PBEsol run on GeTaCSn in P3m1 finished: volumetric mass density = 8.668 g/cc, ⟨d_NN⟩ = 2.316 angstrom, lattice parameter a = 3.273 angstrom, c = 15.87 angstrom, average Ta-site bond length (first coordination sphere) = 2.057 angstrom
PBEsol run on Nb₆PtAl in Pm3̄ finished: volumetric mass density = 9.575 g/cc, ⟨d_NN⟩ = 2.623 angstrom, lattice parameter a = 5.132 angstrom, mean distance d_avg of the 14 nearest atoms from the Nb site = 2.982 angstrom
PBEsol run on Cs2ZnSeSO6 in R-3m, R-3m order with 100% unlike pairs finished: volumetric mass density = 4.821 g/cc, ⟨d_NN⟩ = 1.942 angstrom, lattice parameter a = 5.534 angstrom, c = 41.94 angstrom
r2SCAN run on Li₅AgTe₃ in P6̄2m finished: volumetric mass density = 3.773 g/cc, ⟨d_NN⟩ = 2.761 angstrom, lattice parameter a = 7.943 angstrom, c = 4.232 angstrom, average Li-site bond length (first coordination sphere) = 3.029 angstrom
r2SCAN run on wurtzite BP in P63mc finished: volumetric mass density = 2.981 g/cc, ⟨d_NN⟩ = 1.957 angstrom, lattice parameter a = 3.188 angstrom, c = 5.290 angstrom, mean distance d_avg of the 4 nearest atoms from the B site = 1.963 angstrom; vs measured: BP (cubic, F-43m): density 2.97 g/cm³ (theoretical density)
PBEsol run on GaAlN2 in P3m1 finished: volumetric mass density = 4.741 g/cc, ⟨d_NN⟩ = 1.909 angstrom, lattice parameter a = 3.146 angstrom, c = 5.096 angstrom, mean distance d_avg of the 4 nearest atoms from the Ga site = 1.940 angstrom
PBEsol run on B2 TiAu in Pm3̄m finished: volumetric mass density = 12.17 g/cc, ⟨d_NN⟩ = 2.789 angstrom, lattice parameter a = 3.221 angstrom, mean distance d_avg of the 8 nearest atoms from the Au site = 2.789 angstrom; vs measured: a = 3.254 Å (diffraction)
LDA run on BiInO₂Te in I4mm finished: volumetric mass density = 8.773 g/cc, ⟨d_NN⟩ = 2.429 angstrom, lattice parameter a = 3.814 angstrom, c = 12.58 angstrom, mean distance d_avg of the 21 nearest atoms from the Te site = 3.597 angstrom
PBE run on ordered Hg₀.₂₅Mg₀.₇₅S in Cm finished: volumetric mass density = 3.479 g/cc, ⟨d_NN⟩ = 2.480 angstrom, lattice parameter a = 15.00 angstrom, length of lattice vector b = 4.101 angstrom, c = 7.064 angstrom, lattice angle β of the conventional cell = 118.0 deg
PBE run on ordered In₀.₅Al₀.₅P in P3m1 finished: volumetric mass density = 3.595 g/cc, ⟨d_NN⟩ = 2.447 angstrom, lattice parameter a = 4.048 angstrom, c = 19.90 angstrom, mean distance d_avg of the 4 nearest atoms from the Al site = 2.431 angstrom
r2SCAN run on Mg10TlAl in C2 finished: volumetric mass density = 3.001 g/cc, ⟨d_NN⟩ = 3.082 angstrom, lattice parameter a = 10.72 angstrom, length of lattice vector b = 5.455 angstrom, c = 9.426 angstrom, lattice angle β of the conventional cell = 107.8 deg
rev-vdW-DF2 run on CdS in P6₃/mmc finished: volumetric mass density = 5.802 g/cc, ⟨d_NN⟩ = 2.745 angstrom, lattice parameter a = 3.847 angstrom, c = 6.452 angstrom, mean distance d_avg of the 3 nearest atoms from the Cd site = 2.745 angstrom; vs measured: CdS (P63mc): density 4.87 g/cm³
PBE run on B20 CoSi in P213, +2% uniaxial strain along [001] finished: volumetric mass density = 6.593 g/cc, ⟨d_NN⟩ = 2.320 angstrom, shortest Co–neighbor distance in the first coordination shell = 2.320 angstrom, longest center-to-vertex distance in the Co coordination polyhedron = 2.753 angstrom, average Poisson strain = -0.547 %; vs measured: unstrained CoSi (FeSi type, P213): density 6.571 g/cm³ (X-ray)
PBE run on HfNbN2 in P3m1 finished: volumetric mass density = 8.815 g/cc, ⟨d_NN⟩ = 2.058 angstrom, lattice parameter a = 3.320 angstrom, c = 5.909 angstrom
PBEsol run on SnC in P6₃mc finished: volumetric mass density = 6.813 g/cc, ⟨d_NN⟩ = 2.178 angstrom, lattice parameter a = 3.557 angstrom, c = 17.44 angstrom, mean distance d_avg of the 4 nearest atoms from the Sn site = 2.179 angstrom
PBE run on Au2AgGa in P-6m2 finished: volumetric mass density = 13.37 g/cc, ⟨d_NN⟩ = 2.782 angstrom, lattice parameter a = 3.036 angstrom, c = 8.891 angstrom, mean distance d_avg of the 12 nearest atoms from the Ga site = 2.884 angstrom
PBE+D3(BJ) run on W₄As₃Te₂Cl₃ in Pm finished: volumetric mass density = 8.554 g/cc, ⟨d_NN⟩ = 2.558 angstrom, lattice parameter a = 5.997 angstrom, length of lattice vector b = 3.250 angstrom, c = 13.25 angstrom, lattice angle β of the conventional cell = 96.45 deg
PBEsol run on LiAlPtSn in F4̄3m finished: volumetric mass density = 9.026 g/cc, ⟨d_NN⟩ = 2.749 angstrom, lattice parameter a = 6.349 angstrom, mean distance d_avg of the 8 nearest atoms from the Al site = 2.749 angstrom
PBE run on NbO₂ in I4₁/amd finished: volumetric mass density = 5.755 g/cc, ⟨d_NN⟩ = 2.017 angstrom, lattice parameter a = 4.033 angstrom, c = 8.862 angstrom, mean distance d_avg of the 6 nearest atoms from the Nb site = 2.065 angstrom; vs measured: NbO2 (I41/a): density 5.9 g/cm³ (X-ray)
PBEsol run on MgCd2O3 in Cmc21 finished: volumetric mass density = 5.898 g/cc, ⟨d_NN⟩ = 2.109 angstrom, lattice parameter a = 3.638 angstrom, length of lattice vector b = 19.61 angstrom, c = 4.689 angstrom, mean distance d_avg of the 4 nearest atoms from the Cd site = 2.253 angstrom
PBEsol run on NaSn₂ in Fd3̄m finished: volumetric mass density = 4.952 g/cc, ⟨d_NN⟩ = 3.041 angstrom, lattice parameter a = 11.18 angstrom, minimum nearest-neighbour distance for Sn = 2.971 angstrom
LDA run on YTaO₄ in P4̄m2 finished: volumetric mass density = 8.422 g/cc, ⟨d_NN⟩ = 2.092 angstrom, lattice parameter a = 3.533 angstrom, c = 5.274 angstrom, mean distance d_avg of the 8 nearest atoms from the Y site = 2.294 angstrom; vs measured: YTaO4 (phase not stated): density 7.5 g/cm³ (Nb-activated phosphor)
r2SCAN run on Zn4STe2Se in Pmm2 finished: volumetric mass density = 5.281 g/cc, ⟨d_NN⟩ = 2.463 angstrom, lattice parameter a = 4.126 angstrom, length of lattice vector b = 8.258 angstrom, c = 5.794 angstrom, mean distance d_avg of the 4 nearest atoms from the Zn site = 2.525 angstrom
PBEsol run on Cs2PbSe3 in C2/m, at 6 GPa finished: volumetric mass density = 6.459 g/cc, ⟨d_NN⟩ = 2.803 angstrom, shortest Pb–neighbor distance in the first coordination shell = 2.551 angstrom, longest center-to-vertex distance in the Pb coordination polyhedron = 2.682 angstrom, volume strain ε_V = -24.28 %